Within HSE06, rhombohedral BaMgSe2 (R3m) is found to have a theoretical smallest direct gap of 2.744 eV.

Within PBEsol, MgZn3S2Te2 (Amm2) is found to have a volume of 24 Å³/atom.

Within r2SCAN+D3(BJ)-ATM, spinel zinc gallate (Fd-3m) (ε = -1.5% along [111], all other strain components zero) (remark: without LO-TO splitting) is found to have a highest zone-center phonon frequency of 729 cm-1. When unstrained ZnGa2O4 (Fd-3m) is measured, the highest zone-centre phonon is 706 cm⁻¹ (powder, Raman).

hexagonal La2AgNiSb2 (P-6m2) was studied in PET-OMat-S (machine-learned potential), where its formation energy equals -0.8 eV/atom.